Computed values

formula  symmetry  case  experiment  functional  result
K4CdAs2  R-3m  -  volume = 38.42 Å³/atom (diffraction)  r2SCAN+rVV10  average volume per atom 37.6 A^3/atom
SrOs4Si4  P4_2/nmc  -  -  r2SCAN  ΔHf -0.34 eV/atom
ordered ZrSb0.5As0.5  R3m  -  -  r2SCAN  magnetic moment per atom 0.00 Bohr magnetons per atom
KCuVF7  C2/c  -  -  r2SCAN+U  largest altermagnetic splitting between spin-up and spin-down bands 0.32 eV; average altermagnetic spin splitting 0.076 eV; stabilization energy of the best altermagnetic state over the best non-altermagnetic state 4.8 meV per magnetic atom
ThMn2Al3  P6/mmm  -  -  r2SCAN  density 6.45 g/cm^3; cohesive energy 4.27 eV/atom; Fermi-level density of states 0.503 per eV per atom
Pt2VGa  I4/mmm  -  -  r2SCAN  magnetic moment per atom 0.00 Bohr magnetons per atom
LiBaMn3N3  P4/nmm  -  -  r2SCAN+rVV10  calculated band gap Eg 0.29 eV
molybdenum trifluoride  R-3c  -  -  HSE06  ΔHf -2.56 eV/atom
LuPtSn  P-62m  -  -  r2SCAN  bulk modulus B 126 GPa
ScWB4  Immm  -  -  r2SCAN  ΔHf -0.67 eV/atom
PdIF  Pca2_1  -  -  HSE06  calculated Eg^dir 1.46 eV
Ra9Pr4W11O48  P1  spin-restricted  -  r2SCAN  ΔHf -2.90 eV/atom